Calculated properties

rVV10 gives ZrTiSe2Te2 (P2/m) a cell length a of 6.507 Å, a unit-cell parameter b of 3.802 Å, a cell length c of 6.601 Å, a density of 5.623 g cm⁻³, an average nearest-neighbor distance of 2.702 Å and a β angle of the conventional unit cell of 93.01 degrees. DFT (r2SCAN) gives Al2 Co3 Zn1 (P4/mmm, #123) a heat of formation of -0.34 eV/atom. DFT (PBEsol) predicts that Cd2 Se3 Zn1 (P3m1, #156) (-2% [0001] uniaxial strain) has a calculated bandgap of 0.61 eV. As measured, unstrained Cd2 Se3 Zn1 (alloy, P63mc) has a band gap of 1.99 eV (295 K, photoluminescence). DFT (PBEsol) predicts that Al2VAsO8 (F-43m) has an average volume per atom of 10.7 Å^3/atom. DFT (PBEsol) predicts that MgYPt4 (F-43m) has a compression modulus of 182 GPa. TASK predicts that As1 Te2 (C2/m, #12) has a density of states N(E) averaged over approximately E$_F$ ± 0.2 eV of 0.329 states/eV per atom. DFT (PBEsol) gives LiAgGa2Se3Te (P1) an electron band mass of 0.13 m₀. DFT (LDA) predicts that Ag1 Cs4 I3 (Cmmm, #65) (at 8 gigapascals) has an average volume per atom of 36.0 Å^3/atom. hybrid DFT (HSE06) gives Be1 Ge2 N4 Zn1 (I-4, #82) a calculated minimum direct energy gap of 3.825 eV. optPBE-vdW gives WMoSe4 (Cm) (at 2 GPa) (remark: without LO-TO splitting) a maximum zone-center phonon frequency (no LO-TO splitting) of 326 cm-1. MEAM (force field) gives Co1 Cu5 (P4/mmm, #123) (remark: without LO-TO splitting) a maximum zone-center phonon frequency (no LO-TO splitting) of 223 cm-1. DFT (r2SCAN) gives Ir2 Rh1 Ta1 (P4/mmm, #123) (cell parameters taken from TaRhNi$_2$) a density of states N(E) averaged over approximately E$_F$ ± 0.2 eV of 0.314 states/eV per atom and an avg. Fermi velocity v$_F$ of 7.277 10⁵ m/s. DFT (r2SCAN) predicts that Ca1 O7 Sn2 Zr1 (C2, #5) (cell parameters taken from CaZrTi$_2$O$_7$) has a calculated bandgap of 3.64 eV. HSE12s gives ordered Sc$_{0.75}$Ga$_{0.25}$N (Cmmm, #65) a calculated bandgap of 1.77 eV. r2SCAN+D3(BJ) predicts that titanium triselenide (P2$_1$/m, #11) (shear strain of +2.4% between the [010] and [100] directions) has a ΔE vs. the undeformed cell of 1.045 meV/atom and a shear stress of 0.636 GPa. r2SCANh+SOC gives N1 O2 Ti1 Y1 (I2$_1$2$_1$2$_1$, #24) a calculated bandgap of 2.41 eV.